First-principles data

| Compound | Symmetry | Case | Theory | Remark | Result | measured |
|---|---|---|---|---|---|---|
| Al2In3P4Sb | R3m | ε_biax = +4.5% in the (0001) plane | mBEEF | doubtful: the gap is so narrow that the bands may be crossed or inverted | calculated bandgap energy 0.07 eV | - |
| LaO6Ra2Sb | R-3 | uniaxially strained by -0.75% along [11-20] | DFT-r2SCAN | - | frequency of the lowest Γ-point optical mode (negative values denote imaginary frequencies) 29.01 cm⁻¹; average ε_∞ 4.064; isotropically averaged refractive index n(λ → ∞) 2.016 | - |
| Al2Ga3P6Tl | P3m1 | - | DFT-PBEsol | - | electron effective mass 0.18 m0 | - |
| Ge2Se5Sn4Te | P3m1 | - | DFT-PBEsol | - | mean atomic volume 25.5 Å^3/atom | - |
| Al2Ni3PdZr2 | P3m1 | - | EAM (force field) | - | elastic stiffness coefficient c44 29.26 GPa; Poisson's ratio (Hill) 0.419; longitudinal sound velocity v_l (polycrystalline) 4.602 km s⁻¹; v_t (polycrystal) 1.715 km s⁻¹; Debye temperature Θ_D from the average sound velocity 229.0 K | - |
| Zr2PSeS | P2/m | - | HSE03+SOC | doubtful: it includes the strain energy of another functional's geometry | ΔH_mix relative to Zr2PS2 (R-3m) and Zr2PSe2 (R-3m) -0.280 meV/atom | - |
| CoNi | Pm-3m | - | DFT-PBEsol | - | density of states within about 0.2 eV of the Fermi energy 1.787 states/eV per atom; Fermi-surface average of v_F 2.192 10⁵ m/s; spin polarization P close to the Fermi level -79.70 %; largest atomic spin magnetic moment 1.656 μB | CoNi (alloy, Fm-3m): ordered moment = 1.8 μB (for Co, neutron diffuse scattering) |
| Al2GaN6Sc3 | P3m1 | - | DFT-PBEsol | - | frequency of the lowest Γ-point optical mode (negative values denote imaginary frequencies) 78.93 cm⁻¹; average ε_∞ 6.149; isotropically averaged refractive index n(λ → ∞) 2.480; Δn (n_e − n_o) -0.016 | - |
| PtSSe | P3m1 | at 2 GPa | rVV10 | - | density of states within about 0.4 eV of the Fermi energy 0.263 states/eV per atom | - |
| Ag4MgP2 | P4_2/mnm | - | TASK | - | density of states within about 0.4 eV of the Fermi energy 0.078 states/eV per atom | - |
| AsP3Si2Zn2 | C2 | - | DFT-PBEsol | - | mean atomic volume 19.3 Å^3/atom | - |
| TaMn4Ru | F-43m | -2% biaxial strain in the (111) plane | DFT-HSE06 | - | frequency of the lowest Γ-point optical mode (negative values denote imaginary frequencies) 149.8 cm⁻¹ | - |
| FeIr4 | R-3m | - | r2SCAN+rVV10 | - | magnetization M 0.62 μB/atom | - |
| ScZr3 | P-6m2 | - | r2SCAN+SOC | - | density of states within about 0.2 eV of the Fermi energy 1.021 states/eV per atom; Fermi-surface average of v_F 2.432 10⁵ m/s | - |
| NiAs-type ScTe | - | uniaxially strained by +2% along [1-100] | DFT-r2SCAN | - | mean atomic volume 25.9 Å^3/atom | - |
| Mg2PbHgTe4 | P3m1 | - | r2SCAN+rVV10 | - | calculated bandgap energy 0.99 eV | - |
| As2S4Sr | P1 | - | optB88-vdW | - | E_f -0.84 eV atom⁻¹ | - |
| GaPtScTi | P4mm | - | MACE-MPA-0 (machine-learned potential) | - | mean atomic volume 17.1 Å^3/atom | - |
| Nb2O6Pb | C2/m | biaxially strained by +3% in the (001) plane, cell otherwise fixed | DFT-HSE06 | - | calculated bandgap energy 4.04 eV | - |
| In2Ga2AsP3 | R3m | at 2 GPa | SOGGA | - | calculated bandgap energy 0.00 eV | - |
| GaLiMn2O4 | I-42m | - | DFT-r2SCAN | not the ground state | frequency of the lowest Γ-point optical mode (negative values denote imaginary frequencies) 150.8 cm⁻¹ | - |
| TaNbBi2 | Pmm2 | -1% biaxial strain in the (010) plane | HISS | - | calculated bandgap energy 0.00 eV | - |
| HfV2S4Se2 | P-3m1 | - | rVV10+SOC | - | magnetization M 0.23 μB/atom | - |
| BeCdSSe | R3m | - | DFT-r2SCAN | - | ρ 4.579 g/cm³; mean nearest-neighbour distance 2.294 Å; lattice parameter along the a axis 3.840 Å; lattice constant c 19.80 Å; mean bond length between the Be site and its 4 nearest neighbours 2.271 Å | - |
| O3Sr2Zn | Pnma | biaxially strained by +2% in the (100) plane, cell otherwise fixed | DFT-HSE06 | - | calculated minimum direct energy gap 4.059 eV | - |
| S3Se2TeTi3 | R3 | pressure: 2 GPa | r2SCAN+D3(BJ) | - | relative volume change -5.013 % | - |
| GaIn3N5Sc | R3m | ε_biax = -0.75% in the (0001) plane | HISS | - | calculated minimum direct energy gap 2.205 eV; strain energy per atom 1.682 meV/atom; mean biaxial stress (tension positive) -2.573 GPa | - |
| GaKS3SeSi | P1 | - | DFT-r2SCAN | without LO-TO splitting | ω_max(Γ) 514 cm⁻¹ | - |
| Cu5Si | P-62m | uniaxially strained by -1% along [11-20] | mBEEF | - | density of states within about 0.2 eV of the Fermi energy 0.293 states/eV per atom; strain energy per atom -0.206 meV/atom; uniaxial stress σ (positive in tension) 0.205 GPa | - |
| As2S2Te | R3m | - | vdW-DF2 | - | directionally averaged hole effective mass (harmonic mean) 0.444 m0 | - |
| Ca2PdRh3 | R-3m | - | optB88-vdW | doubtful: it includes the strain energy of another functional's geometry | E_f -0.59 eV atom⁻¹ | - |
| CGaW2 | P6_3/mmc | pressure: 6 GPa | DFT-HSE06 | - | density of states within about 0.2 eV of the Fermi energy 0.401 states/eV per atom | - |